Simulation summary

Task: estimate the r²SCAN result for VHI (P6_3/mmc).
Answer: total magnetic moment per atom 1.00 μ_B/atom

Task: estimate the revPBE result for CoBaS2 (P4/nmm).
Answer: total magnetic moment per atom 0.05 μ_B/atom

Task: estimate the GGA-PBEsol result for Sr2HfRuO6 (C2/m) (+0.5% biaxial strain in the (100) plane).
Answer: total magnetic moment per atom 0.20 μ_B/atom

Task: estimate the r²SCAN result for FeSc2NaO6 (R-3).
Answer: total magnetic moment per atom 0.30 μ_B/atom

Task: estimate the RPBE result for Au3Co3Fe2 (P-4m2).
Answer: total magnetic moment per atom 1.38 μ_B/atom

Task: estimate the GGA-PBE result for trippkeite CuAs2O4.
Answer: total magnetic moment per atom 0.14 μ_B/atom
In the lab, it shows a saturation moment per atom of 0.15 μB (tetragonal trippkeite (schafarzikite type), 1.85 K, SQUID magnetization).

Q: What does GGA-PBE give for Co2Ir (P3m1) (+0.5% uniaxial strain along [1-100])?
A: The total magnetic moment per atom is 0.00 μ_B/atom.

Q: What does HSE06 give for RuCaO3 (I4/mcm)?
A: The total magnetic moment per atom is 0.40 μ_B/atom.